DFT results

At the M06-SX level, TiPtAl2 (P4/mmm) shows a theoretical band gap of 0.00 eV.
According to DFT-HSE06, CaReSb2 (P4/nmm) has a theoretical band gap of 0.00 eV.
At the N12 level, Cu2ZnGa2S5 (Cm) ((010) in-plane biaxial strain of -1.2%) shows a theoretical band gap of 0.80 eV.
At the evGW@r2SCAN level, ordered Cd0.75Zn0.25Se (P-43m) shows a theoretical band gap of 1.83 eV.
According to DD-r2SCANH, SnCl3Br (Pmn21) (P = 1 GPa) has a theoretical band gap of 5.90 eV.
Experimentally, Sr4Ti3O10 (I4/mmm) has a band gap of 3.39 eV (film, 49.3 nm, in the basal plane, ellipsometry and reflectivity). According to DFT-PBEsol, Sr4Ti3O10 (I4/mmm) (P = 9 GPa) has a theoretical band gap of 1.88 eV.
According to vdW-DF2, C6H10INO2 (P-1) has a theoretical band gap of 3.68 eV.
According to DFT-HSE06, Sc2NiAlO6 (R3) has a theoretical band gap of 0.00 eV.